First-principles data

We ran r2SCAN+rVV10 on rhombohedral Mn2Tl15S3 (R-3m, no. 166) and found that its site magnetic moment (max.) is 4.13 μB, its saturation magnetic polarisation Js is 0.00 T, its absolute spin polarisation at the Fermi level is 0.0 % and its energy of the lowest non-ferromagnetic order relative to the ferromagnetic state is -20 meV per magnetic atom.
When orthorhombic PaMnSi2 (Cmcm, no. 63) is calculated with DFT (r2SCAN), the site magnetic moment (max.) is 2.86 μB, the saturation magnetic polarisation Js is 0.00 T, the absolute spin polarisation at the Fermi level is 0.0 % and the energy of the lowest non-ferromagnetic order relative to the ferromagnetic state is -30 meV per magnetic atom.
When rhombohedral MgMnO3 (R-3, no. 148) is calculated with r2SCAN+U, the site magnetic moment (max.) is 2.63 μB, the saturation magnetic polarisation Js is 0.72 T and the energy of the lowest non-ferromagnetic order relative to the ferromagnetic state is 2 meV per magnetic atom. When it is measured, the ordered moment is 2.527 μB (for Mn, 3 K, powder neutron diffraction).
When tetragonal Y2ZrGe2 (P4/mbm, no. 127) is calculated with DFT (r2SCAN) (remark: the magnetic order is undecided), the site magnetic moment (max.) is 0.37 μB, the saturation magnetic polarisation Js is 0.00 T, the absolute spin polarisation at the Fermi level is 0.0 % and the energy of the lowest non-ferromagnetic order relative to the ferromagnetic state is -1.7 meV per magnetic atom.
We ran r2SCAN+rVV10 on monoclinic Cs2CrTiCl6 (C2/m, no. 12) (remark: the magnetic order is undecided) and found that its site magnetic moment (max.) is 3.32 μB, its saturation magnetic polarisation Js is 0.00 T and its energy of the lowest non-ferromagnetic order relative to the ferromagnetic state is -116 meV per magnetic atom.
When orthorhombic TlMoF6 (Immm, no. 71) is calculated with r2SCAN+U (remark: the magnetic order is undecided), the site magnetic moment (max.) is 0.53 μB, the saturation magnetic polarisation Js is 0.06 T and the energy of the lowest non-ferromagnetic order relative to the ferromagnetic state is 0.0 meV per magnetic atom.
When rhombohedral Ni5O8 (R-3m, no. 166) is calculated with PBE+U, the site magnetic moment (max.) is 1.71 μB, the saturation magnetic polarisation Js is 0.00 T and the energy of the lowest non-ferromagnetic order relative to the ferromagnetic state is -74 meV per magnetic atom.
When hexagonal YMnAl (P-62m, no. 189) is calculated with DFT (r2SCAN), the site magnetic moment (max.) is 4.10 μB, the saturation magnetic polarisation Js is 0.28 T, the absolute spin polarisation at the Fermi level is 31 % and the energy of the lowest non-ferromagnetic order relative to the ferromagnetic state is -159.3 meV per magnetic atom.
We ran DFT (r2SCAN) on Ag2FeSnS4 (I-42m) and found that its site magnetic moment (max.) is 3.27 μB, its saturation magnetic polarisation Js is 0.00 T and its energy of the lowest non-ferromagnetic order relative to the ferromagnetic state is -11 meV per magnetic atom.
We ran DFT (r2SCAN) on Sr2FeO3F (P4/nmm) and found that its site magnetic moment (max.) is 3.62 μB, its saturation magnetic polarisation Js is 0.00 T and its energy of the lowest non-ferromagnetic order relative to the ferromagnetic state is -282 meV per magnetic atom.
When Rb2Be2MnS4 (C2/c) is calculated with DFT (r2SCAN), the site magnetic moment (max.) is 3.94 μB, the saturation magnetic polarisation Js is 0.00 T and the energy of the lowest non-ferromagnetic order relative to the ferromagnetic state is -313 meV per magnetic atom.
When tetragonal K11LiMn4O16 (I-42m, no. 121) is calculated with r2SCAN+U (remark: the magnetic order is undecided), the site magnetic moment (max.) is 1.54 μB, the saturation magnetic polarisation Js is 0.00 T and the energy of the lowest non-ferromagnetic order relative to the ferromagnetic state is 0.0 meV per magnetic atom.
We ran DFT (r2SCAN) on PuCoAl (P-62m) and found that its site magnetic moment (max.) is 4.64 μB, its saturation magnetic polarisation Js is 0.98 T, its absolute spin polarisation at the Fermi level is 47 % and its energy of the lowest non-ferromagnetic order relative to the ferromagnetic state is 5 meV per magnetic atom.
When SrCoMnThO6 (P-1) is calculated with r2SCAN+U, the site magnetic moment (max.) is 2.78 μB, the saturation magnetic polarisation Js is 0.59 T and the energy of the lowest non-ferromagnetic order relative to the ferromagnetic state is 22 meV per magnetic atom.
We ran PBE+U on triclinic ordered FeI0.5Br1.5 (P1, no. 1) and found that its site magnetic moment (max.) is 3.60 μB, its saturation magnetic polarisation Js is 0.00 T and its energy of the lowest non-ferromagnetic order relative to the ferromagnetic state is -4 meV per magnetic atom.
When orthorhombic ScMnNi (Imma, no. 74) is calculated with DFT (r2SCAN), the site magnetic moment (max.) is 3.29 μB, the saturation magnetic polarisation Js is 0.78 T, the absolute spin polarisation at the Fermi level is 38 % and the energy of the lowest non-ferromagnetic order relative to the ferromagnetic state is 37 meV per magnetic atom.
When AgMnCl3 (P6322) is calculated with r2SCAN+rVV10, the site magnetic moment (max.) is 4.43 μB, the saturation magnetic polarisation Js is 0.00 T and the energy of the lowest non-ferromagnetic order relative to the ferromagnetic state is -44 meV per magnetic atom.
When YCr4Al8 (I4/mmm) is calculated with DFT (r2SCAN), the site magnetic moment (max.) is 2.89 μB, the saturation magnetic polarisation Js is 0.00 T, the absolute spin polarisation at the Fermi level is 0.0 % and the energy of the lowest non-ferromagnetic order relative to the ferromagnetic state is -408 meV per magnetic atom.
When rhombohedral Fe2Co2Ir3Pd (R3m, no. 160) is calculated with DFT (r2SCAN), the site magnetic moment (max.) is 3.31 μB, the saturation magnetic polarisation Js is 1.55 T, the absolute spin polarisation at the Fermi level is 75 % and the energy of the lowest non-ferromagnetic order relative to the ferromagnetic state is 18 meV per magnetic atom.
When Ni3Mn5O12 (R3) is calculated with r2SCAN+U, the site magnetic moment (max.) is 4.00 μB, the saturation magnetic polarisation Js is 0.66 T and the energy of the lowest non-ferromagnetic order relative to the ferromagnetic state is -41 meV per magnetic atom.
We ran r2SCAN+U on monoclinic NaLaNiRuO6 (Pc, no. 7) (remark: the magnetic order is undecided) and found that its site magnetic moment (max.) is 1.65 μB, its saturation magnetic polarisation Js is 0.00 T, its absolute spin polarisation at the Fermi level is 100 % and its energy of the lowest non-ferromagnetic order relative to the ferromagnetic state is -1 meV per magnetic atom.
We ran r2SCAN+rVV10 on tetragonal FeCoPt2 (I-4m2, no. 119) and found that its site magnetic moment (max.) is 3.27 μB, its saturation magnetic polarisation Js is 1.26 T, its absolute spin polarisation at the Fermi level is 50 % and its energy of the lowest non-ferromagnetic order relative to the ferromagnetic state is 95 meV per magnetic atom.
When monoclinic Mn2O3(OH) (Pm, no. 6) is calculated with r2SCAN+U (remark: the magnetic order is undecided), the site magnetic moment (max.) is 3.37 μB, the saturation magnetic polarisation Js is 1.14 T and the energy of the lowest non-ferromagnetic order relative to the ferromagnetic state is 0.0 meV per magnetic atom.
When tetragonal MnFe4Rh2 (I4/mmm, no. 139) is calculated with DFT (r2SCAN), the site magnetic moment (max.) is 3.85 μB, the saturation magnetic polarisation Js is 2.18 T, the absolute spin polarisation at the Fermi level is 32 % and the energy of the lowest non-ferromagnetic order relative to the ferromagnetic state is 30 meV per magnetic atom.
We ran DFT (r2SCAN) on rutile iron dioxide and found that its site magnetic moment (max.) is 2.93 μB and its saturation magnetic polarisation Js is 0.00 T.
When orthorhombic MnVO4 (Cmmm, no. 65) is calculated with DFT (r2SCAN), the site magnetic moment (max.) is 2.68 μB, the saturation magnetic polarisation Js is 0.82 T, the absolute spin polarisation at the Fermi level is 100 % and the energy of the lowest non-ferromagnetic order relative to the ferromagnetic state is 15.1 meV per magnetic atom.
We ran DFT-PBE on elpasolite Rb2KFeF6 and found that its site magnetic moment (max.) is 3.93 μB, its saturation magnetic polarisation Js is 0.00 T and its energy of the lowest non-ferromagnetic order relative to the ferromagnetic state is -1 meV per magnetic atom.
When cubic FeCo4Al3 (Im-3m, no. 229) is calculated with DFT (r2SCAN), the site magnetic moment (max.) is 2.85 μB, the saturation magnetic polarisation Js is 0.65 T and the absolute spin polarisation at the Fermi level is 98 %.
When monoclinic Fe2PdCl8 (C2/m, no. 12) is calculated with r2SCAN+U+rVV10, the site magnetic moment (max.) is 3.84 μB, the saturation magnetic polarisation Js is 0.00 T and the energy of the lowest non-ferromagnetic order relative to the ferromagnetic state is -7 meV per magnetic atom.
We ran r2SCAN+U on tetragonal ZnFe4CrO8 (I-4m2, no. 119) and found that its site magnetic moment (max.) is 3.97 μB, its saturation magnetic polarisation Js is 1.23 T and its energy of the lowest non-ferromagnetic order relative to the ferromagnetic state is -108 meV per magnetic atom.
When orthorhombic SrTcO3 is calculated with DFT (r2SCAN), the site magnetic moment (max.) is 1.50 μB, the saturation magnetic polarisation Js is 0.00 T and the energy of the lowest non-ferromagnetic order relative to the ferromagnetic state is -349 meV per magnetic atom. In experiments on it, the ordered moment is 1.9 μB (perovskite, powder, for Tc, earlier experiment).
When hexagonal LaBeAl (P-6m2, no. 187) is calculated with DFT (r2SCAN), the site magnetic moment (max.) is 0.19 μB, the saturation magnetic polarisation Js is 0.14 T, the absolute spin polarisation at the Fermi level is 17 % and the energy of the lowest non-ferromagnetic order relative to the ferromagnetic state is 55 meV per magnetic atom.